Compound  Symmetry  System  Method  Remark  Result  measured
rhombohedral Co9 Mo1 Ta2  R3m  +1.6% biaxial strain in the (0001) plane, other dimensions held  DFT-PBEsol  doubtful  E_strain 11.43 meV atom⁻¹  -
orthorhombic Ge1 Si2 Ti2 Zr1  Cmmm  -  DFT-PBE  -  D(E) averaged from about 0.2 eV below to about 0.2 eV above E_F 0.569 states/eV per atom  -
B2 CoFe  Pm-3m  +3% uniaxial strain along [111]  DFT-PBEsol  -  average volume per atom 11.1 Å³/atom  unstrained CoFe (Pm-3m): volume 11.66 Å³/atom (diffraction)
tetragonal Mo1 N1 Ti1  I-4m2  -  DFT (LDA)  -  average volume per atom 11.4 Å³/atom  -
anti-NiAs-type niobium(III) nitride  -  +1% uniaxial strain along [0001]  DFT-PBE  -  D(E) averaged from about 0.2 eV below to about 0.2 eV above E_F 0.201 states/eV per atom; mean carrier speed at the Fermi energy 4.314 10⁵ m/s; E_strain 1.749 meV atom⁻¹; uniaxial stress (tension positive) 5.427 GPa  -
Sr2ScTaO6  P4/mmm  +5.4% shear strain between [110] and [001]  DFT-PBE  -  E_strain 8.356 meV atom⁻¹; τ 3.728 GPa  -
tetragonal Al2 Bi3 In1  I-4m2  -  PET-MAD-S 1.6+D3(BJ) (machine-learned potential)  -  arithmetic mean of the Voigt and Reuss shear moduli 22.39 GPa; Young's modulus (Voigt–Reuss–Hill average) 57.41 GPa; elastic stiffness c11 79.26 GPa; elastic stiffness c12 19.15 GPa; elastic stiffness c13 33.96 GPa; elastic stiffness c33 62.74 GPa  -
MnFe2Co4Ni5  Pmmm  +2.4% uniaxial strain along [001]  DFT-PBEsol  -  D(E) averaged from about 0.4 eV below to about 0.4 eV above E_F 1.049 states/eV per atom; near-E_F spin polarization -19.81 %; largest on-site spin moment 2.703 Bohr magnetons; uniaxial stress (tension positive) 3.920 GPa  -
BaSrZr2O6  Amm2  +2.4% uniaxial strain along [001]  DFT-r2SCAN  -  average volume per atom 14.7 Å³/atom  -
orthorhombic Li1 Sb1 Te2  Imma  -  DFT-PBEsol  -  enthalpy of formation -0.42 eV/atom  -
tetragonal B1 Ga1 N2  P-4m2  -  PET-OMAD-S (machine-learned potential)  -  lowest optical-branch frequency at the BZ center (negative for an imaginary mode) 328.5 1/cm  -
hexagonal In1 N1 Ti1 Zr1  P-6m2  -2.25% biaxial strain in the (0001) plane  DFT-PBE  -  average volume per atom 15.6 Å³/atom  -